formula	symmetry	case	method	remark	result	observed
LiGaS₂	R3m, No. 160	(112̄0) slab, 3.6-Å-thick slab	HSE06@PBE	-	ionization energy 7.26 eV	-
MgMnO₃ ilmenite	-	Sn on the Mg site, substituted fraction x = 1/8	LAK	-	net spin magnetisation per cell 2 μ_B; max. atomic spin moment ms 3.415 μ_B	-
Co₂FeSi	Fm3̄m, No. 225	-	DFT-PBE	doubtful	density of states within about 0.2 eV of the Fermi energy 0.792 states/eV per atom; spin polarization near the Fermi level -53.34 %	-
YAl₄N₅	C2/m, No. 12	(100) slab, 13.0-Å-thick slab	DFT-HSE06	-	calculated Eg (direct) 1.686 eV	-
orthorhombic BaCl2	Pnma	(010) surface, 9.4 Å film	HSE06@PBE	-	calculated bandgap 6.34 eV	-
CuCo₂BiO₄	P1̄, No. 2	-	DFT-PBEsol	-	unit cell dimension a 2.930 Å; unit-cell edge length b 4.835 Å; lattice parameter c 6.552 Å	-
SeS	P4/mmm	-	DFT-PBEsol	doubtful: it includes the strain energy of another functional's geometry	mixing energy relative to S and Se in the Cmmm structure 12.01 meV per atom	-
beta-FeB	Pnma	-	DFT (LDA)	-	magnetic moment per atom 0.61 μ_B/atom	saturation moment per atom 0.549 μB (powder, magnetometry)
BiSbTe₃	C2/m, No. 12	-	HSE06@PBE	-	calculated Eg (direct) 0.545 eV	-
MnAlGe	-	(100) slab, ≈8 Å thick, Mn → Cr substitution at the outermost Mn sites	optB86b-vdW	-	density of states within about 0.2 eV of the Fermi energy 0.551 states/eV per atom; spin polarization near the Fermi level -4.40 %; max. atomic spin moment ms 2.378 μ_B	-
HfSn₂S₆	C2/m, No. 12	-	DFT (LDA)	doubtful: the gap is so narrow that the bands may be inverted	mh* (harmonic average over directions) 0.444 m_0	-
H4FeO2Cl2	C2/m	-	DFT-HSE06	-	magnetic moment per atom 0.44 μ_B/atom	saturation moment per atom 0.4722 μB (in a saturating field, 4 K, static-field magnetization)
wurtzite ZnS	P63mc	(10-10) surface, 9.8 Å film	DFT-PBEsol	-	electron affinity (EA) 3.70 eV	ZnS (cubic, F-43m): electron affinity 3.9 eV (298 K)
ordered Hf₀.₅Ti₀.₅O₂	P2₁/m, No. 11	F on the O site (site 2 of 4), dopant: F, 6.25%	DFT-PBEsol	-	unit cell dimension a 6.254 Å; unit-cell edge length b 3.882 Å; lattice parameter c 9.128 Å; mean dopant–neighbour distance over the 2 closest atoms 2.020 Å; relative change in volume per atom 0.463 %	-
InGaAlN₃	P3m1, No. 156	-	PBE+D3	-	electron effective mass 0.13 m_0	-
antiperovskite Ca₃NBi	-	-	MACE-MPA-0 (machine-learned potential)	-	bulk modulus K 51 GPa	-
InAlP2	P3m1	(11-20) surface, 6.0 Å film	DFT-r2SCAN	-	electron affinity (EA) 4.34 eV	-
CaCdBi₄O₁₂	Pm, No. 6	-	MACE-MPA-0 (machine-learned potential)	-	V/N 15.0 Å³ per atom	-
LaY₂TaO₇	Cmcm, No. 63	-	DFT-r2SCAN	doubtful: the cell and its end members may not have kept one structure	mixing energy relative to La₃TaO₇ and Y₃TaO₇ in the Cmcm structure -32.44 meV per atom	-
ThPd	Pnma	(001) surface, 11.6 Å film	DFT-PBEsol	-	WF 3.14 eV	-
wurtzite InAs	P6₃mc, No. 186	(112̄0) slab, 6.5-Å-thick slab	DFT-PBE	-	average nearest-neighbour interatomic distance 2.656 Å; slab thickness between the outermost nuclei 4.834 Å; minimum distance between any two atoms 2.633 Å	-
BaHCl	P4/nmm	(100) surface, 4.3 Å film	DFT-PBEsol	-	slab thickness between the outermost nuclei 2.648 Å; minimum distance between any two atoms 2.530 Å	-
Mo3S4Se2	Cm	-	PBE+D3(BJ)	doubtful	electron effective mass 0.61 m_0	-
TiO₂	P3₂21, No. 154	(101̄1) slab, 3.9-Å-thick slab	DFT-PBEsol	-	ionization energy 7.47 eV	TiO2 (anatase, I41/amd): ionisation energy 7.3 eV (valence band maximum relative to vacuum)